First-principles data

formula	symmetry	system	method	remark	result	measured
LaBiO₃	#14	neutral O self-interstitial (Oᵢ), 40-atom cell, from the pure elements	DFT (LDA)	doubtful: it includes the strain energy of another functional's geometry	formation enthalpy -0.03 eV	-
C15 LaFe₂	-	neutral La on the Fe site (LaFe), 24-atom cell	DFT-HSE06	-	near-Fermi-level density of states (DOS, window half-width ≈ 0.4 eV) 0.630 states/eV per atom; spin polarization near the Fermi level -24.79 %; net spin magnetization integrated over the cell 35.19 μ_B; maximum local spin moment 3.048 μ_B	-
(001)-oriented Mn₂Ge surface	#139	6.1 Å film	v2-sregTM	-	vacuum work function 4.24 eV	-
(110)-oriented Ni₂CuAl₃ surface	#123	6.1 Å film	DFT-HSE06	-	calculated bandgap 0.00 eV	-
kesterite AgCuZnSnSe₄	-	-	r2SCAN+D3(BJ)-ATM+SOC	-	calculated largest energy gap near the Fermi level 0.331 eV; calculated gap between the highest occupied and lowest unoccupied levels 0.100 eV	AgCuZnSnSe4 (alloy, I-4): band gap 1.12 eV (film)
ZrSnSe4	Cmc21	sheet, 2 layers	r2SCAN+D3(BJ)	-	cleaving energy 0.37 J m⁻²	-
Y3Pt2AuZn3	P-62m	(10-10) surface, 18.9 Å film	DFT-r2SCAN	-	nearest-neighbor distance averaged over all atoms 2.760 angstrom; film thickness (nucleus to nucleus) 17.45 angstrom; shortest interatomic distance d_min 2.661 angstrom	-
Sn₂WMo₂S₁₀	#8	-	rVV10	doubtful	direction-averaged hole mass m_h (harmonic mean) 0.359 m0	-
CoNiSi₄	#59	neutral H at an interstitial site (Hᵢ), 24-atom cell	DFT-PBEsol	-	largest displacement magnitude among host-lattice atoms 0.114 angstrom	-
Sr₂ZrTaO₆	#225	-	SG4	-	volume per atom 13.6 A^3/atom	-
PbSnS₂	#14	-	GW (G0W0@r2SCAN)	-	calculated direct gap E_g,dir 1.408 eV	-
Ba₂LaHfO₆	#12	Sc substitutional on Hf (ScHf), 1 in 4	DFT-r2SCAN	-	near-Fermi-level density of states (DOS, window half-width ≈ 0.4 eV) 0.901 states/eV per atom	-
CsLiCd3O4	Cm	(010) surface, 5.6 Å film	TM	-	calculated direct gap E_g,dir 1.033 eV	-
rhombohedral beta-CuCNS	-	vanadium substitutional on Cu, 6.25% V	DFT-HSE06	doubtful	calculated largest energy gap near the Fermi level 1.698 eV	CuCNS (β, R3m): optical gap 3.6 eV (p-type, absorption edge at 345 nm, diffuse reflectance)
MoSi2-type Au2Al	I4/mmm	(101) surface, 6.2 Å film	r2SCAN+SOC	-	near-Fermi-level density of states (DOS, window half-width ≈ 0.2 eV) 0.355 states/eV per atom	-
SrTiPt₂Al	#119	neutral Al-site vacancy (VAl), 25-atom cell	DFT-r2SCAN	-	average nearest-neighbor outward relaxation at the defect site 0.128 angstrom; largest displacement magnitude among host-lattice atoms 0.131 angstrom	-
(0001)-oriented cobalt metal surface	#191	10.4 Å film	HISS	doubtful: the cells may be in different spin or electronic states, so their differences needn't come from the stated change	total magnetic moment per atom 1.92 μB per atom	-
TaVB4	P6/mmm	(11-20) surface, 4.6 Å film	DFT-HSE06	-	vacuum work function 5.31 eV	-
Na₃BrI₂	#139	-	DFT-PBEsol	-	calculated direct gap E_g,dir 3.609 eV	-
MgNi₂O₄	#12	-	DFT-PBEsol	-	near-Fermi-level density of states (DOS, window half-width ≈ 0.4 eV) 0.429 states/eV per atom; spin polarization near the Fermi level 78.52 %; maximum local spin moment 0.839 μ_B	-
(110)-oriented FePtCu surface	#44	8.6 Å film	EAM (force field)	-	surface energy σ 2.25 J m⁻²	-
PdCo₂Ge₂	#127	-	DFT (LDA)	-	near-Fermi-level density of states (DOS, window half-width ≈ 0.2 eV) 0.583 states/eV per atom	-
(110)-oriented AcOH surface	#216	4.1 Å film	SCAN	-	conduction band minimum below the vacuum level 0.82 eV	-
Sc3Ir2NiSn3	P31m	neutral Sn vacancy, 27-atom cell, from the pure elements	DFT-r2SCAN	-	formation enthalpy 2.69 eV	-